NaBa2Sr2SiS4 in P-4, no. 81 / r2SCAN / K0: 39 GPa
NaCl-type ytterbium monotelluride / r2SCAN+rVV10 / shear modulus G: 33 GPa / E: 79 GPa
NaCl-type lanthanum antimonide / r2SCAN / formation energy per atom: -1.53 eV/atom; vs expt.: formation enthalpy -261.1 kJ/mol (300 K, direct-reaction isoperibol calorimetry)
Ni13Pd5In6N4 in P4/mmm / r2SCAN / volume per atom: 12.5 Å^3/atom